Within PBEsol+U, ReNCl in P4/nmm is found to have a density of states N(E) averaged over approximately E_F ± 0.2 eV of 0.810 states/eV per atom, a spin polarization near E_F of -1.92 % and a maximum local spin moment of 0.346 μB.

Within r²SCAN, Ru8Ir in I4/mmm is found to have a bulk modulus K of 339 GPa.

Within HSE12s, silver aluminum disulfide in Pna21 (ε = +3% along [001], all other strain components zero) is found to have a theoretical electronic band gap of 3.3 eV. In the lab, unstrained AgAlS2 (chalcopyrite, I-42d) shows a band gap of 3.13 eV.

Within PBEsol, GaHgIr2 in P42/mmc is found to have a heat of formation of 0.1 eV/atom.

sulfuric anhydride in P21/c (uniaxially strained by +2% along [001]) was studied in r2SCAN+D3(BJ), where its cell length a equals 6.016 Å, its b lattice parameter equals 4.038 Å, its c lattice constant equals 8.996 Å, its ρ_calc equals 2.593 g cm⁻³, its mean distance to the closest neighbouring atom equals 1.458 Å and its shortest S nearest-neighbour distance equals 1.401 Å. As measured, SO3 (P21/c) has a = 6.2, b = 4.06, c = 9.31 Å (X-ray diffraction, on the paper's own axes). As measured, unstrained SO3 (asbestos-like form, P21/c) has a density of 2.42 g/cm³.

51R-SiC in R3m was studied in GFN1-xTB (tight binding), where its m_e* equals 0.60 m₀. In the lab, SiC (phase not stated) shows an electron mass of 0.6 m_e.

Within HSE12, CuCaO2 in Cmmm (P = 8 GPa) (remark: doubtful) is found to have a theoretical smallest valence-to-conduction band gap at the same k-point of 0.580 eV.

Mg2HgZnS4 in Cm (-1.5% biaxial strain in the (010) plane) was studied in PBEsol, where its optical absorption threshold at 10 per micron equals 2.569 eV, its reflectivity R(λ = 589 nm) equals 21.63 %, its optical constant n at 589 nm equals 2.708, its optical extinction coefficient at a wavelength of 589 nm equals 0.269, its optical constant n at 193 nm equals 2.198 and its optical extinction coefficient at a wavelength of 193 nm equals 1.703.

AlWO4 in C2/m (+1.2% (001) biaxial strain) was studied in v2-sregTM (remark: doubtful), where its m_e* equals 3.78 m₀.

Within LDA, GaCoFeRu in F-43m is found to have a volume of 12 Å^3/atom.

Within r²SCAN, Al4V5 in I4/mmm (+1% (110) biaxial strain) is found to have a density of states N(E) averaged over approximately E_F ± 0.2 eV of 0.528 states/eV per atom, a ΔE vs. the undeformed cell of 2.156 meV per atom and an average in-plane stress (σ_xx + σ_yy)/2 (tensile > 0) of 2.517 GPa.

Within r²SCAN, Na2CoF6 in Fm-3m is found to have a heat of formation of -2.3 eV/atom.

Within HSE06, RuMn2C6P6 in P-31m is found to have a maximum local spin moment of 4.069 μB.

Within PET-OMAD-S (machine-learned potential), Zn3Hg2MgS6 in Cm is found to have a G_H of 21.53 GPa, a VRH Young's modulus of 58.15 GPa, a Poisson's ratio (Hill) of 0.351, a polycrystalline longitudinal elastic wave velocity v_l of 4.240 km/s, a transverse sound velocity v_t of the polycrystalline aggregate of 2.033 km/s and a Debye temperature from elastic constants of 244.3 K.

VLiCs2I6 in P-3m1 (uniaxially strained by +2% along [0001]) was studied in r²SCAN, where its total magnetic moment per atom equals 0.2 Bohr magnetons per atom.

Within SevenNet-l3i5 (machine-learned potential), Ge2Sb2Se5 in Cm is found to have a volume of 27 Å^3/atom.

LaY2O4 in Cmcm (+0.75% biaxial strain in the (001) plane) was studied in r²SCAN, where its volume equals 15 Å^3/atom.

Within HSE06, Zn3Nb4 in P6/mmm is found to have a volume of 16 Å^3/atom.

C18H8Se4 in P21/c (in the C18H8S4 lattice) was studied in TASK, where its m_e* equals 2.62 m₀.

NbAlCa2O6 in Fm-3m was studied in revTPSS, where its m_e* equals 0.83 m₀.

Within PBEsol, AlCoIrNb in P42/mmc is found to have a volume of 14 Å^3/atom.

Within r²SCAN, Y4HfZr3O14 in R-3m (+3% biaxial strain in the (0001) plane) is found to have a volume of 14 Å^3/atom.

C18H8N4O2 in C2/m (P = 1 GPa) was studied in DSH, where its theoretical electronic band gap equals 3.5 eV.

Pd6Sc3Lu2Y in Immm (uniaxially strained by -0.5% along [001]) was studied in r²SCAN, where its density of states N(E) averaged over approximately E_F ± 0.4 eV equals 0.599 states/eV per atom, its ΔE vs. the undeformed cell equals 0.147 meV per atom and its axial stress under uniaxial loading (tensile positive) equals -0.508 GPa.